Formula, Symmetry, System, lab value, Theory, Remark, Result
PbSeSn₂Te₂, P3̄m1, -, -, PET-OMAD-S (machine-learned potential), -, elastic stiffness coefficient c44 43.30 GPa
body-centered cubic W, -, -, "bulk modulus 311 GPa (bcc, single crystal, 300 K, adiabatic)", GGA-PBEsol, -, K0 324 GPa
I₂LaTe₂, -, 2D sheet, -, GGA-PBEsol, doubtful, conduction-band effective mass 1.26 mₑ
Ga₂InLuO₆, P3̄m1, -, -, RPBE, doubtful: it includes the strain energy of another functional's geometry, formation energy per atom -1.95 eV/atom
Ga4Al2N5Sb, Pm, -, -, PET-MAD-S 1.6 (machine-learned potential), -, atomic volume 13.3 Å3/atom
Al₂GaInN₄, I4̄, external pressure of 10 GPa, -, r2SCAN meta-GGA, -, average high-frequency dielectric constant 5.036
Mo₃Si₈W, C2/m, ε_biax = -1.6% in the (001) plane, -, r2SCAN meta-GGA, -, atomic volume 13.1 Å3/atom
Li₂O₆SbTa, R3̄, -, -, HSE06@PBE, -, calculated band gap 4.67 eV
Co₂Ga₃LiO₈, Pmna, -, -, r2SCAN meta-GGA, -, largest on-site spin moment 0.000 μB
ClMgPV, P4/mmm, ε_biax = -0.75% in the (001) plane, -, GGA-PBE, -, strain perpendicular to the (001) plane 0.200 %
B₃InN₄, P4̄3m, -, -, PET-MAD-S 1.6 (machine-learned potential), -, atomic volume 8.0 Å3/atom
Ni₃Sb₂Sn₂, Cm, -, -, DFT-LDA, -, shortest Sn nearest-neighbour distance 2.497 Å; longest Sn–X distance (X = first-shell neighbor) 2.940 Å
CHf, P6̄m2, -, -, GGA-PBE, -, ΔE (vs. P63mc phase) 211.4 meV atom⁻¹
BiClTe, P6₃mc, ε_biax = +2% in the (0001) plane, "BiClTe (P63mc): band gap 0.77 eV (an absorption edge that doping may raise slightly, at 5 K, by infrared transmission, on thin flakes)", HSE06@PBE, -, calculated Eg^dir 1.530 eV
AsLi₃, P6/mmm, -, -, DFT-LDA, -, calculated band gap 0.82 eV
alpha-Hg2MoO4, C2/c, "+2.4% uniaxial strain along [001], other dimensions held", -, rev-vdW-DF2, -, directionally averaged hole effective mass (harmonic mean) 0.574 mₑ; strain-induced change in total energy 2.479 meV atom⁻¹; uniaxial stress (tension positive) 2.328 GPa
W2Mo, P-3m1, -1.5% biaxial strain in the (0001) plane, -, PET-MAD-S 1.6 (machine-learned potential), -, atomic volume 15.6 Å3/atom
GeN₄Si₂, Pm, under uniaxial strain of +1% in the [010] direction, -, GGA-PBE, -, longest Ge–X distance (X = first-shell neighbor) 1.866 Å; mean transverse strain ε_trans -0.185 %
Ba₂BiO₆Ta, P4/mmm, -, -, r2SCAN meta-GGA, -, a-axis length 4.290 Å; c-axis length 8.629 Å; crystal density 7.955 g/cm3; average distance from each atom to its closest neighbor 2.255 Å
Al₆GaP₇, R3m, under uniaxial strain of +3% in the [11̄00] direction, -, GGA-PBEsol, -, strain-induced change in total energy 7.042 meV atom⁻¹; uniaxial stress (tension positive) 3.740 GPa
F₄InMn, P4̄3m, -, -, GGA-PBE, not the ground state, density of states within about 0.2 eV of the Fermi energy 0.193 states/eV per atom; spin polarization near EF -50.06 %; largest on-site spin moment 4.261 μB
HfO₅W, Pmm2, -, -, GGA-PBE, -, calculated band gap 1.13 eV
MoTaV, P3m1, -, -, MACE-MPA-0 (machine-learned potential), -, lowest q = 0 optical phonon frequency ν_opt (minus sign if imaginary) 150.8 cm-1
B2 LuMg, -, -, -, GGA-PBE, -, K0 45 GPa
chalcopyrite InLiTe₂, -, ε_biax = +4.5% in the (001) plane, -, GGA-PBEsol, without LO-TO splitting, highest optical phonon frequency at Γ 288 cm-1
Ge3Si3C2, P3m1, -, -, TPSS, -, calculated band gap 0.00 eV
L12 Fe₃Ge, -, -, "saturation moment per atom 1.65 μB (cubic L1_2 (ε1), 0 K)", DFT-LDA, -, net magnetic moment μ 1.48 μB per atom
Pt₂SSe₂Te, -, 2D sheet, -, PBE+D3(BJ), doubtful, ionization potential 5.04 eV
Ga₇Te₁₀, R32, external pressure of 2 GPa, -, DFT-LDA, -, calculated band gap 0.73 eV
Ge₂SSe₃, C2, ε_biax = +1% in the (100) plane, -, SevenNet-0 (machine-learned potential), -, atomic volume 28.7 Å3/atom
AlIn₂N₄Sc, Cm, -, -, PET-OMat-S (machine-learned potential), -, formation energy per atom -0.71 eV/atom
CCrHf, Pnma, -, -, MACE-MPA-0 (machine-learned potential), -, atomic volume 13.0 Å3/atom